{"formula": "CsHgNdTe3", "sg": "Cmcm", "xc": "r2SCAN+rVV10", "shear elastic modulus [GPa]": 13, "Young's modulus E [GPa]": 33}
{"formula": "YMo2N5", "sg": "Pbam", "xc": "r²SCAN", "volumetric mass density [g/cm3]": 5.83, "energy above the lowest-energy combination of other phases [meV per atom]": 164, "cohesive energy per atom [eV/atom]": 5.61}
{"formula": "InN6W2Y", "sg": "Pmc2_1", "xc": "r²SCAN", "V/N [Å³/atom]": 12}
{"formula": "Al4BLiO8", "sg": "F-43m", "xc": "r²SCAN", "magnetic moment per atom [μB/atom]": 0.0}
{"formula": "IrO6Sn2", "sg": "R-3m", "xc": "r2SCAN+rVV10", "magnetic moment per atom [μB/atom]": 0.1}
{"formula": "Cu3Se5W", "sg": "P-1", "xc": "r2SCAN+rVV10", "magnetic moment per atom [μB/atom]": 0.0}
{"formula": "AuAl", "sg": "C2/m", "xc": "r²SCAN", "bulk modulus [GPa]": 117}
{"formula": "CPN3", "sg": "C2", "xc": "r2SCAN+rVV10", "formation enthalpy [eV/atom]": -0.1}
{"formula": "NbMnAs", "sg": "Pnma", "case": "double counting: fixed, bands: pbesol, kelvin: 600", "xc": "PBEsol+DMFT at 600 K with a fixed double counting, paramagnetic", "DMFT spectral gap in the paramagnetic state [eV]": 0.0, "DMFT local moment m_loc on long timescales [Bohr magnetons]": 2.12, "DMFT instantaneous local magnetic moment [Bohr magnetons]": 2.73}
{"formula": "Ag2Nb2S5", "sg": "C2/m", "xc": "r2SCAN+rVV10", "V/N [Å³/atom]": 19}
{"formula": "AlTiW2", "sg": "Fm-3m", "xc": "r²SCAN", "maximum magnetic moment on an individual atom [Bohr magnetons]": 0.19, "volume magnetization μ0M [T]": 0.09, "magnitude of the spin polarisation P at the Fermi energy [%]": 9}
{"formula": "MoNiO3", "sg": "C2", "xc": "r2SCAN+U", "maximum magnetic moment on an individual atom [Bohr magnetons]": 1.66, "volume magnetization μ0M [T]": 0.00, "ferromagnetic stabilization energy relative to the lowest competing magnetic order [meV per magnetic atom]": -38}
{"formula": "Nb2S", "sg": "P4/nmm", "xc": "r²SCAN", "shear elastic modulus [GPa]": 50.4, "Young's modulus E [GPa]": 124}
{"formula": "Fe4O8Zr", "sg": "C2", "xc": "r²SCAN", "bulk modulus [GPa]": 134}
{"formula": "BaGa3La5", "sg": "P2_1/m", "xc": "r²SCAN", "V/N [Å³/atom]": 32}
{"formula": "Ni2Pd7Sb", "sg": "C2/m", "case": "double counting: fixed, bands: r2scan, kelvin: 600", "xc": "r2SCAN+DMFT at 600 K with a fixed double counting", "proportion of states on the magnetic ions at the poorer edge of the DMFT band gap, defined as 0 if the gap is absent or set by a broad band [%]": 0.00}
{"formula": "B34O9S28", "sg": "P3", "xc": "r2SCAN+rVV10", "magnetic moment per atom [μB/atom]": 0.0}
{"formula": "CuPSn", "sg": "P-3m1", "xc": "r2SCAN+rVV10", "volumetric mass density [g/cm3]": 6.37, "energy above the lowest-energy combination of other phases [meV per atom]": 54, "cohesive energy per atom [eV/atom]": 3.76, "total DOS at the Fermi energy [per eV per atom]": 0.38}
{"formula": "LaSbSe", "sg": "Pnma", "xc": "r2SCAN+rVV10", "V/N [Å³/atom]": 29}
{"formula": "full-Heusler Fe2SiTi", "observed": "Fe2SiTi (full Heusler L2_1, Fm-3m): band gap = 0.4 eV (film, 300 K, optical absorption)", "xc": "r²SCAN", "computed VBM–CBM gap [eV]": 0.8}
{"formula": "NbMoSn2", "sg": "P-1", "xc": "r²SCAN", "volumetric mass density [g/cm3]": 8.44, "energy above the lowest-energy combination of other phases [meV per atom]": 65, "cohesive energy per atom [eV/atom]": 4.67, "total DOS at the Fermi energy [per eV per atom]": 0.54}
{"formula": "AgCu2AsS4", "sg": "I-4", "case": "(110) surface", "xc": "r²SCAN", "remark": "may be polar", "surface energy per unit area [J/m²]": 0.3}
{"formula": "chromium carbodiimide", "sg": "R-3c", "xc": "r²SCAN", "volumetric mass density [g/cm3]": 3.05, "energy above the lowest-energy combination of other phases [meV per atom]": 51, "cohesive energy per atom [eV/atom]": 5.59}
{"formula": "Cr3Gd2S12", "sg": "P-1", "xc": "HSE", "computed VBM–CBM gap [eV]": 0.8}